First-principles data

Calculations on Sr2Pt7Ga12 [P-6, hexagonal] with DFT-r2SCAN yield a net magnetic moment μ of 0.00 μB per atom.
With DFT-PBEsol, we obtain for the (10-1) surface of CoNi7Si8 [P-1] (no spin) an E_surf of 2.15 J/m2.
With DFT-r2SCAN, we obtain for Zr21Nb7C28N [P1, triclinic] (without spin polarization) a cell volume per atom of 12.5 Å^3/atom.
Calculations on a (20-1) slab of Ti4N [C2/m, monoclinic] with the study of adsorption in HSE06+D4 (starting from r2SCAN's structures) yield an energy of adsorption of hydrogen from D4-corrected HSE06 of -1.525 eV.
With r2SCAN+rVV10, we obtain for GeNb3Te6 [Pnma, orthorhombic] (remark: the magnetic order is undecided) a largest atomic magnetic moment of 0.18 μB, a magnetization of 0.00 T, an abs((N_↑ − N_↓)/(N_↑ + N_↓)) at E_F of 0.00 % and an energetic preference for ferromagnetism over the lowest-lying alternative ordering of -3 meV per magnetic atom.
Calculations on Ba3Al3N5 [P-1, triclinic] with DFT-r2SCAN yield a net magnetic moment μ of 0.00 μB per atom.
Calculations on KPO3 [Pnma, orthorhombic] with DFT-r2SCAN yield an enthalpy of formation of -2.44 eV atom⁻¹. Measurements on KPO3 (monoclinic, P21/c) find a formation enthalpy of -1246 kJ/mol.
With r2SCAN+rVV10, we obtain for WS7F48 [Im-3m, cubic] an enthalpy of formation of -2.05 eV atom⁻¹.
Calculations on a (112) slab of AgMg2GaS4 [I-42m, tetragonal] with r2SCAN+rVV10 yield an E_surf of 0.87 J/m2.
Calculations on the (110) surface of Mg2Rh3Si [Cmmm] with DFT-r2SCAN yield an E_surf of 1.89 J/m2.
With DFT-r2SCAN, we obtain for C49 ZrSi2 an enthalpy of formation of -0.66 eV atom⁻¹. In the lab, it shows a formation enthalpy of -159.5 kJ/mol (orthorhombic).
Calculations on MnPt5As [P4/mmm, tetragonal] with DFT-r2SCAN yield a net magnetic moment μ of 0.68 μB per atom. When MnPt5As (P4/mmm) is measured, the saturation moment per atom is 0.5059 μB (tetragonal MgPt5As-type, powder, 1.8 K, field-dependent magnetisation).
With DFT-PBEsol, we obtain for Ta3AlC [Cmcm, orthorhombic] a calculated E_gap of 0.00 eV.
With RPBE, we obtain for a (111) slab of L12 Pd3Pb a ΔE_S (RPBE) of -0.69 eV.
Calculations on a (001) slab of In2AlAs3 [I-4m2, tetragonal] with r2SCAN+rVV10 yield an E_surf of 0.94 J/m2.
With r2SCAN+rVV10, we obtain for CaNi4Zn [P-6m2, hexagonal] an enthalpy of formation of -0.15 eV atom⁻¹.
With DFT-HSE06, we obtain for CaY2O4 [Fd-3m, cubic] a net magnetic moment μ of 0.00 μB per atom.
With DFT-HSE06, we obtain for wurtzite ZnS [P63mc] a net magnetic moment μ of 0.00 μB per atom.
Calculations on a (11-1) slab of CaGeO3 [C2/c, monoclinic] with DFT-r2SCAN yield an E_surf of 0.83 J/m2.
With r2SCAN+rVV10, we obtain for a (011) slab of Sc5Sb2Te2 [Cmce, orthorhombic] a work function φ of 3.65 eV.
Calculations on W3Ir29 [Pm-3m, cubic] (without spin polarization) with DFT-r2SCAN yield a cell volume per atom of 14.3 Å^3/atom.
With DFT-r2SCAN, we obtain for Ti3InC4 [Pm-3m, cubic] a calculated density of 5.77 g/cm^3, a signed distance to the hull of all other phases (positive above) of 576 meV atom⁻¹, a crystal binding energy relative to isolated atoms of 6.02 eV atom⁻¹ and a Fermi-level density of states of 0.24 per eV per atom.
Calculations on SrTi(PO4)2 [C2/c] with DFT-r2SCAN yield a cell volume per atom of 13.0 Å^3/atom. Measurements on SrTi(PO4)2 (C2/c) find a volume of 12.90 Å³/atom (293 K, diffraction).
With DFT-r2SCAN, we obtain for MgAl2SnN4 [Pmn2_1, orthorhombic] an enthalpy of formation of -1.04 eV atom⁻¹.